DFT results

Calculations on CaHN (Ama2) with DFT (r2SCAN) yield a mean atomic volume of 11.0 A^3/atom.
With DFT (r2SCAN), we obtain for Y<sub>2</sub>InGa (Amm2) a mean atomic volume of 26.1 A^3/atom.
With hybrid DFT (HSE06), we obtain for Cu<sub>2</sub>Te<sub>2</sub>S (C2/m) a mean atomic volume of 22.9 A^3/atom.
With hybrid DFT (HSE06), we obtain for BaAuIn<sub>3</sub> (I4mm) a mean atomic volume of 28.0 A^3/atom.
With DFT (r2SCAN), we obtain for Cs<sub>2</sub>AgCl<sub>7</sub> (I4/mmm) (uniaxial strain ε = +0.8% along [001]) a mean atomic volume of 31.4 A^3/atom.
Calculations on Sr<sub>2</sub>CuZn (R3m) with HISS yield a mean atomic volume of 34.1 A^3/atom.
Calculations on HgO (Pm-3n) with PET-OMAD-S (machine-learned potential) yield a mean atomic volume of 21.6 A^3/atom. Measurements on HgO (Imm2) find a volume of 16.13 Å³/atom (diffraction).
With DFT (PBEsol), we obtain for LaPt2Si (R-3m) a mean atomic volume of 19.8 A^3/atom.
Calculations on Ni<sub>2</sub>B (I4/mcm) with PET-OMAD-S (machine-learned potential) yield a mean atomic volume of 8.5 A^3/atom. As measured, it has a volume of 8.82 Å³/atom (diffraction).
Calculations on Li<sub>2</sub>LaO<sub>6</sub>I (R-3) (at p = 8 GPa) with DFT (PBEsol) yield a mean atomic volume of 11.7 A^3/atom.
Calculations on Rh<sub>4</sub>NiPtAl<sub>6</sub> (I4/mmm) with hybrid DFT (HSE06) yield a mean atomic volume of 13.1 A^3/atom.
With BEEF-vdW, we obtain for SnO (Pca2<sub>1</sub>) a mean atomic volume of 22.3 A^3/atom. As measured, SnO (P4/nmm) has a volume of 18.13 Å³/atom (296 K, diffraction).